Calculations on the (31-1) surface of Fe8Ga in C2/m with DFT-r2SCAN yield a γ_surf of 2.35 J m-2. With DFT-r2SCAN, we obtain for the (12-32) surface of GaCu3Mg2 in R-3m, no. 166 a workfunction of 4.08 eV. Calculations on Bi12AlO20 in I23 with DFT-r2SCAN yield a cell volume per atom of 15.6 Å3/atom. Experiment gives NiLaO3 (rhombohedral, R-3c) a density of 7.219 g/cm³. Calculations on NiLaO3 in Pnma, no. 62 with DFT-r2SCAN yield a crystal density of 7.23 g/cm³, a decomposition energy (negative if stable) of -65 meV/atom, an atomization energy per atom of 5.91 eV atom⁻¹ and a D(EF) of 0.11 per eV per atom. With DFT-r2SCAN, we obtain for Zr2Pt2N in P-3m1 a cell volume per atom of 16.3 Å3/atom. Calculations on the (001) surface of GaNbHf3Ge7 in Imm2, no. 44 with DFT-r2SCAN (remark: on the first side of (001), next to Ge and Nb) yield a r2SCAN final-state (FS) energy of H2 split into neighbouring adsorbates of 0.57 eV. Calculations on Al3LiNa6Ge2O12 in Pc, no. 7 with DFT-HSE06 yield a calculated minimum direct band gap of 4.50 eV and a calculated fundamental gap including spin–orbit effects of 4.48 eV. Calculations on Al2Cu3YO6 in C2/m, no. 12 with DFT-r2SCAN yield a cell volume per atom of 11.5 Å3/atom. Experiment gives TiO2 (Pnma) a bulk modulus of 309 GPa (quasi-hydrostatic compression in a laser-heated diamond anvil cell). Calculations on ramsdellite titanium dioxide in Pnma, no. 62 with r2SCAN+U yield a compression modulus of 90 GPa. With DFT-r2SCAN, we obtain for Al5Ir12Zr9Cs2Sb2 in P-4m2, no. 115 (remark: the magnetic order is undecided) a net magnetic moment μ of 0.18 μ_B/atom. Calculations on the neutral N vacancy in wurtzite-derived MoZn3N4 (nitrogen chemical potential at its upper limit) with DFT-r2SCAN yield a formation enthalpy of 2.82 eV. Calculations on Al2Si34C35O in Pm, no. 6 with DFT-r2SCAN yield a net magnetic moment μ of 0.00 μ_B/atom. With DFT-r2SCAN, we obtain for the (11-20) surface of Li23N8H in P3m1, no. 156 a γ_surf of 0.88 J m-2. In the lab, NaYSiO4 (Pna21) shows a volume of 13.04 Å³/atom (diffraction). With DFT-r2SCAN, we obtain for NaYSiO4 in Pnma a cell volume per atom of 13.1 Å3/atom. As measured, SiO2 (amorphous) has a mean surface energy of 0.259 J/m² (296 K, heat of solution). With DFT-r2SCAN, we obtain for the (101) surface of keatite (silica) a γ_surf of 1.67 J m-2. Calculations on PtNiV in Imm2, no. 44 with DFT-r2SCAN yield a net magnetic moment μ of 0.00 μ_B/atom. With r2SCAN+U, we obtain for FeGa7(BAs4O16)(AsO4)5 in C2 a ΔEf of -1.73 eV atom⁻¹. With DFT-r2SCAN, we obtain for Ge3SiO8 in P3121 a calculated band-gap energy of 4.61 eV. Calculations on the (0001) surface of CsB2C4N in P3, no. 143 with r2SCAN+rVV10 yield a γ_surf of 0.15 J m-2. With DFT-HSE06, we obtain for PbSrCs2F6 in Cmcm, no. 63 (spin polarisation off) a calculated band-gap energy of 4.74 eV. With r2SCAN+rVV10, against HSE06's band edges, we obtain for H in an interstitial position in Al4InSb4As in R3m, no. 160 a donor level below the CBM of 0.51 eV, an acceptor charge transition level referenced to the VBM of 0.62 eV, a depth of the defect's deepest level from the nearer band edge of 0.51 eV and a defect formation energy of interstitial hydrogen in the +1 charge state for EF at the top of the valence band of 1.27 eV. With r2SCAN+rVV10, we obtain for Nd2Se2S in Pnma, no. 62 a compression modulus of 70 GPa. Calculations on the (001) surface of Cu2IrRh in P4/nmm, no. 129 (slab: large) with BEEF-vdW, on RPBE's structures yield an O adsorption energy (BEEF-vdW) of 0.60 eV, a CO adsorption energy (BEEF-vdW) of -0.85 eV and a difference in adsorption energies (O minus CO) at the BEEF-vdW level of 1.44 eV. With DFT-HSE06, we obtain for AlLiSi2N4 in Pc, no. 7 a calculated minimum direct band gap of 6.35 eV.